Simulation summary

optB88-vdW predicts that tetragonal Cd3Sn2MgS6 [P4mm] (remark: doubtful) has a DOS within ~0.4 eV of E_F of 0.126 states/eV per atom.
r²SCAN gives orthorhombic ZrMnSi [Pnma] (non-spin-polarized) (remark: doubtful) a DOS within ~0.4 eV of E_F of 0.940 states/eV per atom.
rVV10 predicts that monoclinic WRe3O12 [Pm] (lattice parameters set to WMo3O12 values) (remark: doubtful) has a DOS within ~0.4 eV of E_F of 0.323 states/eV per atom.
PBEsol predicts that monoclinic ZnSeO4 [P2/c] (lattice parameters set to ZnWO4 values) (remark: doubtful) has a DOS within ~0.4 eV of E_F of 0.065 states/eV per atom.
PBEsol gives orthorhombic AgAu2 [Cmmm] a DOS within ~0.4 eV of E_F of 0.266 states/eV per atom.
SCAN gives monoclinic SnSi2 [C2/m] (-1% axial strain in the [001] direction) a DOS within ~0.4 eV of E_F of 0.124 states/eV per atom.
PBE+D3(BJ) gives TiSSe [Imm2] a DOS within ~0.4 eV of E_F of 0.407 states/eV per atom.
PBE+D3(BJ) predicts that Hf3TiTe8 [P2/m] (-0.75% biaxial strain in the (001) plane) has a DOS within ~0.4 eV of E_F of 0.340 states/eV per atom, an energy relative to the unstrained structure of 1.062 meV atom⁻¹ and a mean in-plane stress σ_∥ (positive = tensile) of -0.734 GPa.
AM05 predicts that TiWAl2Co2 [Imm2] has a DOS within ~0.4 eV of E_F of 1.160 states/eV per atom.
PBE gives hexagonal TaNbN2 [P-6] (-1.5% equibiaxial strain in (0001), other strain components zero) (remark: doubtful) a DOS within ~0.4 eV of E_F of 0.134 states/eV per atom.
r²SCAN+D3(BJ) predicts that monoclinic SiGe5Sb8 [Pm] has a DOS within ~0.4 eV of E_F of 0.259 states/eV per atom.
PBE+D3(BJ) predicts that trigonal CuInI4 [P-3m1] (remark: doubtful) has a DOS within ~0.4 eV of E_F of 0.785 states/eV per atom.
PBE gives A7 Sb (remark: doubtful) a DOS within ~0.4 eV of E_F of 0.136 states/eV per atom.
LDA predicts that tetragonal Ti2MoW3Al10 [P4mm] has a DOS within ~0.4 eV of E_F of 0.559 states/eV per atom.
PBE gives Ta5N6 [P63/mcm] (+1% uniaxial strain along [11-20], other dimensions held) (remark: doubtful) a DOS within ~0.4 eV of E_F of 0.282 states/eV per atom.
r²SCAN+D3(BJ) predicts that monoclinic TaSnPt2S8 [P2/m] has a DOS within ~0.4 eV of E_F of 0.470 states/eV per atom.
r²SCAN gives LiNi6In3Sb3 [P-6m2] a DOS within ~0.4 eV of E_F of 0.465 states/eV per atom.
AM05 predicts that Nb3Si [I-4] has a DOS within ~0.4 eV of E_F of 0.820 states/eV per atom.
PBE predicts that In3NAsSb [P3m1] has a DOS within ~0.4 eV of E_F of 0.149 states/eV per atom.
LAK gives C14 Laves phase TiFe2 [P63/mmc] (-3% biaxial strain in the (0001) plane) (remark: doubtful) a DOS within ~0.4 eV of E_F of 0.576 states/eV per atom, a spin polarization P close to the Fermi level of -2.63 % and a maximum local spin moment of 2.379 μ_B. When TiFe2 (P63/mmc) is measured, the ordered moment is 1.4 μB (for Fe, the largest, on the 6h site, at 4 K).
PBE+D3 predicts that monoclinic Si7C4Ge3 [Cm] (-1.5% axial strain in the [001] direction) has a DOS within ~0.4 eV of E_F of 0.120 states/eV per atom, an energy relative to the unstrained structure of 1.544 meV atom⁻¹ and a longitudinal stress in uniaxial tension (+) or compression (−) of -2.215 GPa.
LAK gives SnPb5C4Ge2 [P3m1] a DOS within ~0.4 eV of E_F of 0.214 states/eV per atom.
PBEsol predicts that Sn7Si5 [P3m1] (+1.2% uniaxial strain along [11-20]) (remark: doubtful: the k-mesh, or the interpolation on it, may be too coarse) has a DOS within ~0.4 eV of E_F of 0.199 states/eV per atom.
PBE predicts that orthorhombic WMoN2 [Imm2] (-1.2% axial strain in the [010] direction) has a DOS within ~0.4 eV of E_F of 0.548 states/eV per atom, an energy relative to the unstrained structure of 2.618 meV atom⁻¹ and a longitudinal stress in uniaxial tension (+) or compression (−) of -6.811 GPa.
r²SCAN gives monoclinic CoPt4Pd3Si8 [Pm] a DOS within ~0.4 eV of E_F of 0.241 states/eV per atom.
r²SCAN+rVV10 gives rhombohedral NbSi6C5Ge2 [R3m] a DOS within ~0.4 eV of E_F of 0.292 states/eV per atom.
PBE gives orthorhombic ZrTi2MoSi8 [C222] (-2.4% axial strain in the [001] direction) a DOS within ~0.4 eV of E_F of 0.356 states/eV per atom, an energy relative to the unstrained structure of 8.969 meV atom⁻¹ and a longitudinal stress in uniaxial tension (+) or compression (−) of -7.974 GPa.
optB88-vdW predicts that orthorhombic Hf2NbTi5Si8 [Pmm2] has a DOS within ~0.4 eV of E_F of 0.581 states/eV per atom.
PBE gives monoclinic LiV2O4 [P2_1/m] (-4.5% axial strain in the [001] direction) a DOS within ~0.4 eV of E_F of 0.515 states/eV per atom, a spin polarization P close to the Fermi level of 92.86 % and a maximum local spin moment of 1.122 μ_B.
PBEsol predicts that hexagonal NbMoN2 [P-6] (uniaxial strain ∥ [11-20]: -1.5%, transverse dimensions constant) has a DOS within ~0.4 eV of E_F of 0.516 states/eV per atom, an energy relative to the unstrained structure of 3.724 meV atom⁻¹ and a longitudinal stress in uniaxial tension (+) or compression (−) of -6.824 GPa.
PBE gives trigonal Si2CGe [P3m1] (strained +4.5% in shear between [11-20] and [1-100]) a DOS within ~0.4 eV of E_F of 0.190 states/eV per atom, an energy relative to the unstrained structure of 4.383 meV atom⁻¹ and a shearing stress (τ) of 2.212 GPa.
rev-vdW-DF2 predicts that trigonal V4SeTe7 [P3m1] has a DOS within ~0.4 eV of E_F of 0.591 states/eV per atom, a spin polarization P close to the Fermi level of -15.86 % and a maximum local spin moment of 0.874 μ_B.